Calculated properties

Task: estimate the DFT-r2SCAN result for Cu2ZnSiSe2Te2 [C2, monoclinic].
Answer: computed Eg (direct) 0.719 eV

Task: estimate the DFT-HSE06 result for SnO [Pca21, orthorhombic] (at 2 GPa).
Answer: computed Eg (direct) 2.776 eV
When SnO (P4/nmm) at ambient pressure is measured, the smallest direct gap is 2.5 eV.

Q: What does DFT-PBEsol give for Ta2VC3 [P4/mmm, tetragonal] (remark: without LO-TO splitting)?
A: The highest-frequency Γ mode without LO–TO splitting is 778 cm⁻¹.

Task: estimate the HSE12s result for Sr4ZnIn [P4/mmm, tetragonal].
Answer: computed band-gap energy 0.00 eV

Q: What does optB88-vdW give for InGa2PAs2 [I-4m2, tetragonal]?
A: The atomic volume is 24.5 Å^3/atom.

Task: estimate the DFT-r2SCAN result for Hf2Zr2As [P-3m1].
Answer: mean density of states in a window of roughly ±0.2 eV centred on EF 0.781 states/eV per atom

Q: What does DFT-PBEsol give for MgSn2Te3 [P-3m1, trigonal]?
A: The ΔEf is -0.45 eV atom⁻¹.

Task: estimate the AM05 result for SrCuO6I [P312, trigonal] (+0.75% uniaxial strain along [1-100]).
Answer: magnetic moment per atom 0.22 μ_B/atom

Task: estimate the r²SCAN+SOC result for CaCuGe [P-6m2, hexagonal] (on the lattice of SrCuGe).
Answer: mean density of states in a window of roughly ±0.2 eV centred on EF 0.486 states/eV per atom and Fermi-surface average of vF 6.098 10⁵ m/s

Q: What does WC give for Ca3GaO [Pm-3m, cubic]?
A: The mean density of states in a window of roughly ±0.2 eV centred on EF is 0.750 states/eV per atom.

Task: estimate the DFT-r2SCAN result for NbMnFeSn [F-43m].
Answer: ΔEf 0.10 eV atom⁻¹

Task: estimate the DFT-r2SCAN result for K2LiSb [R3m, rhombohedral] (remark: doubtful: two programs disagree under PBEsol).
Answer: computed band-gap energy 1.13 eV

Task: estimate the HISS result for NbRhCo2Ni2 [Imm2, orthorhombic] (remark: doubtful: the cells may be in different spin or electronic states, so their differences needn't come from the stated change).
Answer: excess enthalpy over a mechanical mixture of F-43m NbRhNi4 and F-43m NbRhCo4 -137.7 meV/atom

Task: estimate the revTPSS result for Pb2HgSn3Se6 [C2/m, monoclinic].
Answer: computed Eg (direct) 0.333 eV

Q: What does DFT-HSE06 give for Mg3BN3 [P4/mmm, tetragonal] (started as P4/mmm)?
A: The CBM effective mass is 0.31 m_0.

Task: estimate the DFT-HSE06 result for SnGeSi [P-1].
Answer: atomic volume 25.4 Å^3/atom

Task: estimate the DFT-PBEsol result for ordered Cd0.5Zn0.5Se [R3m, rhombohedral] (+1% biaxial strain in the (0001) plane).
Answer: atomic volume 25.5 Å^3/atom

Q: What does MS-PBEl give for TaWSe2Te2 [P3m1, trigonal] (remark: doubtful: it includes the strain energy of another functional's geometry)?
A: The ΔEf is -0.37 eV atom⁻¹.

Q: What does DFT-HSE06 give for LaBiCu2O2Te2 [P4mm, tetragonal] (on the lattice of LaYCu2O2Te2)?
A: The computed band-gap energy is 0.79 eV.

Q: What does r²SCAN+rVV10 give for GeBi2Se4 [R-3m, rhombohedral] (at 1 GPa)?
A: The a-axis length is 4.070 angstrom, the lattice parameter c is 38.59 angstrom, the calculated density is 7.255 g cm⁻³, the mean nearest-neighbor separation is 2.825 angstrom, the smallest first-neighbour distance of selenium is 2.814 angstrom and the first-shell Se bond distance (max.) is 3.065 angstrom.

Q: What does DFT-PBEsol give for ordered CdSiP1.5Sb0.5 [C2, monoclinic]?
A: The CBM effective mass is 0.19 m_0.

Q: What does rVV10 give for laitakarite (Bi4Se3) [R-3m, rhombohedral] (+2% biaxial strain in the (0001) plane)?
A: The atomic volume is 32.4 Å^3/atom.
In experiments on unstrained Bi4Se3 (R-3m), the volume is 30.08 Å³/atom (diffraction).

Task: estimate the HSE03+SOC result for CaLaIrCu [P3m1, trigonal].
Answer: mean density of states in a window of roughly ±0.2 eV centred on EF 0.568 states/eV per atom and Fermi-surface average of vF 4.219 10⁵ m/s

Q: What does HSE12s give for Ti4AlN2S [P-6m2, hexagonal]?
A: The mean density of states in a window of roughly ±0.2 eV centred on EF is 0.399 states/eV per atom, the Voigt–Reuss–Hill shear modulus is 128.4 GPa, the Young's modulus (Voigt–Reuss–Hill average) is 313.6 GPa, the C11 is 330.3 GPa, the C12 is 105.4 GPa and the C13 is 113.2 GPa.